{"compound": "CoMnP", "space_group": "#189", "method": "GGA-PBEsol", "net moment [μB per atom]": 0.97, "measured": "CoMnP (Pnma): saturation moment per atom 1 μB (approximate)"}
{"compound": "Pb₂ZrTiO₆", "space_group": "#123", "system": "pressurized to 1.5 GPa", "method": "GGA-PBEsol", "computed band gap [eV]": 1.62}
{"compound": "filled skutterudite LaFe₄P₁₂", "system": "under biaxial strain of +2.25% in the (001) plane", "method": "GGA-PBEsol", "computed band gap [eV]": 0.00, "measured": "unstrained LaFe4P12 (LaFe4P12 type, Im-3): band gap 0 eV (a metal, no gap)"}
{"compound": "MnIn₂O₄", "space_group": "#227", "method": "PET-OMat-S (machine-learned potential)", "volume [Å³ per atom]": 13.8}
{"compound": "SbNbSe₄", "space_group": "#65", "method": "GGA-PBE", "remark": "doubtful: it includes the strain energy of another functional's geometry", "energy of formation [eV per atom]": -0.24}
{"compound": "In₃CuSn", "space_group": "#8", "method": "PET-OMat-S (machine-learned potential)", "volume [Å³ per atom]": 23.9}
{"compound": "VFeC", "space_group": "P3m1", "system": "+1.6% uniaxial strain along [0001], other dimensions held", "method": "revPBE", "density of states within about 0.2 eV of the Fermi level [states/eV per atom]": 0.920, "mean Fermi velocity [10⁵ m/s]": 2.222, "spin polarisation near the Fermi level [%]": 21.09, "largest spin moment on one atom [μB]": 1.402, "energy relative to the unstrained cell [meV/atom]": 2.443, "uniaxial stress, positive in tension [GPa]": 4.972}
{"compound": "ZrTi2NbSi8", "space_group": "Pmm2", "method": "r²SCAN", "energy of formation [eV per atom]": -0.53}
{"compound": "CaF2", "space_group": "Fm-3m", "method": "PBE+D3(BJ)", "remark": "without LO-TO splitting", "top optical phonon [cm⁻¹]": 319, "measured": "highest zone-centre phonon 320 cm⁻¹ (fluorite, Raman spectroscopy)"}
{"compound": "In₂Ga₃P₅", "space_group": "#160", "method": "HSE", "computed smallest direct gap [eV]": 1.683, "measured": "Ga0.6In0.4P (alloy, F-43m): band gap 1.85 eV (approximate, 30-35 nm film made by In ion implantation into GaP(111) and annealing)"}
{"compound": "BaZnOS", "space_group": "#63", "system": "uniaxially strained by -1% along [100]", "method": "MACE-MPA-0 (machine-learned potential)", "energy relative to the unstrained cell [meV/atom]": 0.569, "uniaxial stress, positive in tension [GPa]": -0.893}
{"compound": "ZrVSi₂", "space_group": "#65", "method": "GGA-PBE", "remark": "without LO-TO splitting", "top optical phonon [cm⁻¹]": 365}
{"compound": "CdSmPd", "space_group": "#189", "method": "r²SCAN", "density of states within about 0.2 eV of the Fermi level [states/eV per atom]": 1.852, "spin polarisation near the Fermi level [%]": 79.04, "largest spin moment on one atom [μB]": 5.651}
{"compound": "PbSc₂B₂O₇", "space_group": "#155", "method": "HSE", "computed band gap [eV]": 5.56}
{"compound": "MgGeN2", "space_group": "P3m1", "method": "GW (G0W0@PBE)", "computed smallest direct gap [eV]": 1.336, "measured": "MgGeN2 (Pna21): band gap 4.28 eV (film, optical transmittance)"}
{"compound": "ScOCl", "space_group": "P4/nmm", "method": "r²SCAN", "remark": "without LO-TO splitting", "top optical phonon [cm⁻¹]": 625}
{"compound": "cubic Laves phase NaAu₂", "system": "pressurized to 2.5 GPa", "method": "GGA-PBEsol", "volume [Å³ per atom]": 19.6, "measured": "NaAu2 (Fd-3m) at ambient pressure: volume 20.16 Å³/atom (diffraction)"}
{"compound": "ScAlN₂", "space_group": "#123", "method": "r²SCAN", "shear modulus (Hill average) [GPa]": 183.8, "Young's modulus (Hill average) [GPa]": 436.2, "elastic constant C11 [GPa]": 502.3, "elastic constant C12 [GPa]": 56.71, "elastic constant C13 [GPa]": 139.7}
{"compound": "In₂AlBi₃", "space_group": "#156", "method": "MACE-MPA-0 (machine-learned potential)", "volume [Å³ per atom]": 37.3}
{"compound": "MgTl₂NiF₇", "space_group": "#74", "method": "r²SCAN", "largest spin moment on one atom [μB]": 1.750}
{"compound": "Al₄Se₃S", "space_group": "#156", "method": "PBE+D3(BJ)", "volume [Å³ per atom]": 23.8}
{"compound": "TiNb₃Co₈", "space_group": "#115", "system": "under biaxial strain of -1% in the (001) plane", "method": "GGA-PBE", "lattice constant a [Å]": 4.695, "lattice constant c [Å]": 6.773, "density [g/cm³]": 8.875, "mean distance to the nearest neighbour [Å]": 2.478, "shortest distance from Ti to its first shell of neighbours [Å]": 2.754, "longest distance from Ti to its first shell of neighbours [Å]": 2.879}
{"compound": "AuSbSe₂", "space_group": "#156", "method": "GGA-PBEsol", "volume [Å³ per atom]": 28.5}
{"compound": "Mg₁₄CuFeO₁₆", "space_group": "#123", "method": "DFT-LDA", "net moment [μB per atom]": 0.14}